MS1 gives RbLi2F3 [Immm] (on the lattice of KLi2F3) a calculated Eg (direct) of 8.543 eV.

PBEsol gives tetragonal potassium pentafluoroaluminate [#123] a calculated Eg (direct) of 6.614 eV.

AM05 gives monoclinic Ca6Se3O2 [#12] (+1% biaxial (001) strain at constant perpendicular cell length) (remark: doubtful: the gap is so narrow that the bands may be crossed or inverted) a calculated Eg (direct) of 0.391 eV.

PBE0 predicts that stannite Cu2HgGeTe4 [#121] has a calculated Eg (direct) of 1.015 eV.

evGW0@r²SCAN predicts that LiNbO3-type lithium tantalate (+1.6% biaxial (10-10) strain at constant perpendicular cell length) has a calculated Eg (direct) of 5.818 eV. In the lab, unstrained LiTaO3 (R3c) shows a smallest direct gap of 4.9 eV (298 K).

HISS predicts that trigonal Ga2AlPSb2 [#156] (remark: doubtful) has a calculated Eg (direct) of 0.438 eV.

HSE06+D3(BJ) gives rhombohedral Bi3InS6 [#160] (+4.5% biaxial (0001) strain at constant perpendicular cell length) a calculated Eg (direct) of 1.238 eV, a strain energy of 39.55 meV/atom and a ⟨σ∥⟩ (tension positive) of 5.382 GPa.

HSE06 gives palladinite (palladium oxide) a calculated Eg (direct) of 0.957 eV. As measured, it has a band gap of 1.0 eV.

MS0 predicts that trigonal KLiBe2As2 [#164] has a calculated Eg (direct) of 2.166 eV.

DD-r²SCANH gives rhombohedral perovskite potassium niobate (+1.5% uniaxial strain parallel to [11-20]) a calculated Eg (direct) of 5.002 eV.

LDA gives chalcopyrite GaAlN2 ((100) in-plane biaxial strain of +0.8%) a calculated Eg (direct) of 2.945 eV.

LDA predicts that orthorhombic Rb2CdI3Cl [#71] has a calculated Eg (direct) of 1.825 eV.

HSE06 predicts that orthorhombic RbCa2Cl5 [#71] (under 4.5 GPa) has a calculated Eg (direct) of 6.136 eV.

HSE06 predicts that hexagonal SrHOI [#186] ((0001) in-plane biaxial strain of -1%) has a calculated Eg (direct) of 4.584 eV.

B3PW91 gives tetragonal Al3PSb2 [#119] a calculated Eg (direct) of 1.902 eV.

LC-ωPBE gives rhombohedral Ga2Al5As4Sb3 [#160] a calculated Eg (direct) of 4.915 eV.

HSE06 gives NaZnSeH [R-3m] (+0.75% biaxial strain in the (11-20) plane) a calculated Eg (direct) of 3.286 eV.

LDA predicts that monoclinic MgHg3S4 [#12] has a calculated Eg (direct) of 0.923 eV.

PBEsol gives tetragonal Rb2ScCl5 [#123] a calculated Eg (direct) of 3.420 eV.

B3PW91 gives HgZnSe2 [Pmc21] a calculated Eg (direct) of 1.208 eV.

HSE06 predicts that cubic TaPtAl [#216] (cell parameters taken from TaPtGa) has a calculated Eg (direct) of 1.210 eV.

GAM predicts that trigonal LiIrSe2 [#164] has a calculated Eg (direct) of 0.944 eV.

HSE06+D3 gives InS [R-3m] (+4.5% shear strain between [11-20] and [0001]) a calculated Eg (direct) of 1.739 eV, a strain energy of 0.961 meV/atom and a τ_shear of 0.251 GPa. As measured, unstrained InS (Pnnm) has a smallest direct gap of 2.45 eV (single crystal, 290 K, electroreflectance).

HSE06 predicts that rhombohedral Ga2Al3As4Sb [#160] has a calculated Eg (direct) of 1.023 eV.

DD-PBE0 gives K2TlVSe4 [I-42m] a calculated Eg (direct) of 2.463 eV.

PBEsol predicts that ScIn3AlN5 [R3m] (+2% uniaxial strain along [1-100]) has a calculated Eg (direct) of 0.451 eV.

M06-SX predicts that chalcopyrite zinc tin nitride [#122] ((001) in-plane biaxial strain of +0.5%) has a calculated Eg (direct) of 1.602 eV, a strain energy of 0.046 meV/atom and a ⟨σ∥⟩ (tension positive) of 0.914 GPa.

ωB97X predicts that LiAlSn2O6 [R3] has a calculated Eg (direct) of 9.373 eV.

LDA gives orthorhombic Li2CdGeSe2Te2 [#42] (+2% biaxial (010) strain at constant perpendicular cell length) a calculated Eg (direct) of 0.434 eV.

GW (G₀W₀@r²SCAN) gives 8H-zinc sulfide [#186] ((11-20) in-plane biaxial strain of +1.6%) a calculated Eg (direct) of 3.442 eV. Experimentally, unstrained ZnS (8H, P63mc) has a band gap of 3.83 eV.

WC gives Ba3OSe2 [P-3m1] a calculated Eg (direct) of 1.933 eV.

r²SCAN+D3(BJ) gives zinc-blende magnesium selenide [#216] ((111) in-plane biaxial strain of +2.4%) a calculated Eg (direct) of 3.088 eV. Experimentally, unstrained MgSe (zinc blende, F-43m) has a band gap of 4.05 eV (300 K).